Calculated properties

AgHgAsO4 (space group Fdd2) by r2SCAN+rVV10 → formation energy -0.91 eV per atom
Sr2BiVO6 (space group Cmc21) by r²SCAN → formation energy -2.69 eV per atom
Hg4SeS3 (space group Pmn21) by r2SCAN+rVV10 → formation energy -0.20 eV per atom
Ho4Ir7Ge6 (space group Im-3m) by r²SCAN → formation energy -0.97 eV per atom
LaNi2GeSb (space group P4/nmm) by r2SCAN+rVV10 → formation energy -0.78 eV per atom
CuNpSe2 (space group P2_1/c) by r²SCAN → formation energy -1.29 eV per atom
Zr4FeCo (space group I422) by r²SCAN → formation energy -0.07 eV per atom
Cu2MgSnS4 (space group P-42m) by r²SCAN → formation energy -0.73 eV per atom
Li2Er2B2TeO10 (space group P21/c) by r²SCAN → formation energy -2.68 eV per atom
Ba4Ge2Te5Se3 (space group P1) by r2SCAN+rVV10 → formation energy -1.39 eV per atom
Mg2CrGa3 (space group Amm2) by r²SCAN → formation energy -0.09 eV per atom
SnV2O6 (space group P-31m) by r²SCAN → formation energy -2.33 eV per atom
Ag2GaBO4 (space group I-4) by r²SCAN → formation energy -1.48 eV per atom
γ-CsPbI3 (space group Pnma) by r2SCAN+rVV10 → formation energy -1.17 eV per atom [lab value: formation enthalpy -538.9 kJ/mol (solution calorimetry in DMSO)]
DyICl2 (space group Cmcm) by optB88-vdW → formation energy -2.16 eV per atom
R-Nb2O5 (space group C2/m) by r2SCAN0 → formation energy -2.92 eV per atom [lab value: Nb2O5 (phase not stated): formation enthalpy -462.96 kcal/mol (298 K)]